Simulation summary

In3Ga4PAs6 (No. 160), neutral As vacancy (V(As)) (site 6 of 6), 42 atoms per supercell, pure elements as reference
functional: HSE
remark: doubtful: it includes the strain energy of another functional's geometry
defect formation enthalpy ΔHf: 2.7 eV

Ta3Al2C (P4132), Pb substituting for Al, 1 in 8
functional: r2SCAN+rVV10
remark: doubtful
energy of substitution: 2.4 eV

Ti8In(001) (No. 139), 5.9-Å-thick slab
functional: r²SCAN
average nearest-neighbor distance: 2.753 Å
film thickness measured between the outermost atomic centers: 4.083 Å
shortest interatomic contact: 2.704 Å

ordered Ga0.2Al0.8P0.8As0.2 (No. 8), neutral antisite Al on the P sublattice (Al(P)) (site 2 of 4), 30-atom host supercell
functional: GGA-PBEsol
remark: doubtful: the moment doesn't fit the electron count, so bands are partly filled on this k-mesh
M_tot per cell: 1.776 μB
maximum site-projected spin moment: 0.143 μB

MgY2F8 (C2/m), (110) surface, 11.0 Å film
functional: GGA-PBEsol
electron affinity: 1.3 eV

V2TiMoS8 (No. 25), P-for-S substitution (P(S)) (next to 2 Mo and 1 V), 12.5% P substitution
functional: M06-SX
M_tot per cell: 1.665 μB
maximum site-projected spin moment: 1.765 μB

Sc2IrAl (No. 123)
functional: BEEF-vdW
elastic modulus C13: 87.86 GPa
elastic modulus C33: 130.5 GPa
elastic modulus C44: 81.14 GPa
Hill-averaged Poisson ratio: 0.361

InSbNb2O8 (No. 5)
functional: vdW-DF2
hole conductivity effective mass (directional harmonic mean): 1.260 m_0

chalcopyrite CdGeAs2, Fe-for-Cd substitution (Fe(Cd)), 1/8 substitution
functional: HSE
calculated width of the largest electronic gap close to EF: 0.532 eV
calculated HOMO-LUMO gap: 0.532 eV
M_tot per cell: 4 μB
maximum site-projected spin moment: 3.469 μB
observed: undoped CdGeAs2 (I-42d): band gap = 0.53 eV

MoTe2 (P21/m), sheet, 2 layers
functional: LDA
remark: doubtful: the average over energy may be far from the value at the Fermi level itself, and can even change the other way
electronic DOS in a window of about ±0.2 eV centered on the Fermi energy: 0.270 states/eV per atom

Mo3S3Se2Te (No. 1), neutral Mo vacancy (V(Mo)) (next to 2 S, 2 Se and 2 Te), 36-atom host supercell
functional: rVV10
remark: doubtful: it relaxed to a cell whose proportions differ from the given one's by over 8%
M_tot per cell: 1.758 μB
maximum site-projected spin moment: 0.246 μB

Mg2RhAl3 (No. 166)
functional: MS-PBEl
electronic DOS in a window of about ±0.4 eV centered on the Fermi energy: 0.346 states/eV per atom

Ca2Co4Ga5Ge (P1), far pair
functional: LDA
electronic DOS in a window of about ±0.4 eV centered on the Fermi energy: 0.647 states/eV per atom

ordered Ba0.5Ca0.5PtGa(11-20) (No. 164), 8.8-Å-thick slab
functional: r²SCAN
surface energy per unit area: 0.8 J/m²

LiNbO3-type ZnGeO3 (R3c)
functional: revPBE0
calculated width of the largest electronic gap close to EF: 4.342 eV
calculated HOMO-LUMO gap: 4.342 eV

NaCu4Se2S2 (No. 156)
functional: SCAN
electronic DOS in a window of about ±0.4 eV centered on the Fermi energy: 0.276 states/eV per atom

GdVO4 (I41/amd), (100) surface, 3.6 Å film
functional: HSE12s
calculated band gap Eg: 5.1 eV

W5Mo (C2/m), (100) surface, 18.9 Å film
functional: r²SCAN
calculated band gap Eg: 0.0 eV

Rb2NiBr4Cl2(101) (No. 139), 5.8-Å-thick slab
functional: r2SCAN+rVV10
calculated min. direct gap: 0.608 eV

Eu2RuH6(110) (No. 225), 7.8-Å-thick slab
functional: HSE
maximum site-projected spin moment: 6.862 μB

stannite Cu2ZnGeS4 (I-42m)
functional: LDA
calculated width of the largest electronic gap close to EF: 0.374 eV
calculated HOMO-LUMO gap: 0.374 eV
observed: band gap = 2.25 eV (stannite, 300 K, direct)

In6AlP5Sb2 (R3m), S substituting for P (site 2 of 5), 20% S
functional: HSE
calculated HOMO-LUMO gap: 0.000 eV

Ti2CSb (R-3m), neutral O interstitial, 28-atom cell
functional: GGA-PBEsol
electronic DOS in a window of about ±0.4 eV centered on the Fermi energy: 0.691 states/eV per atom

K2HgSnSe4(100) (No. 121), 12.0-Å-thick slab
functional: HSE
calculated band gap Eg: 2.6 eV
observed: bulk K2HgSnSe4 (tetragonal): band gap = 2.01 eV

AgAlS2 (No. 156), Zr-for-Ag substitution (Zr(Ag)), 1/9 substitution
functional: HSE
calculated width of the largest electronic gap close to EF: 1.519 eV
calculated HOMO-LUMO gap: 0.542 eV
M_tot per cell: 3 μB
maximum site-projected spin moment: 1.027 μB
observed: undoped AgAlS2 (chalcopyrite, I-42d): band gap = 3.13 eV

NiCu5Al4 (No. 156), In-for-Al substitution (In(Al)) (site 2 of 4), 8.33% In substitution
functional: GGA-PBEsol
remark: doubtful
M_tot per cell: 0.753 μB

ordered InCl0.6I0.4 (No. 12)
functional: MACE-MPA-0 (machine-learned potential)
E_f: -0.8 eV/atom

ordered Hf2.5Ti0.5Co2Li3 (No. 38)
functional: MACE-MPA-0 (machine-learned potential)
E_f: 0.0 eV/atom

Ta2Mo5 (R-3m), (0001) surface, 6.4 Å film
functional: GGA-PBEsol
surface energy per unit area: 3.4 J/m²

AlCl3 (No. 148), 2D form, 4-layer
functional: r2SCAN+D3(BJ)
cleaving energy: 0.2 J/m²

Co2Al5 (No. 194), Mn-for-Co substitution (Mn(Co)) (6-fold site), 1/8 substitution
functional: r²SCAN
electronic DOS in a window of about ±0.4 eV centered on the Fermi energy: 0.293 states/eV per atom
DOS spin polarization near EF: -16.73 %
M_tot per cell: 2.051 μB
maximum site-projected spin moment: 1.980 μB

CuCdAlTe3(010) (No. 8), 4.3-Å-thick slab
functional: SOGGA
electron affinity: 3.2 eV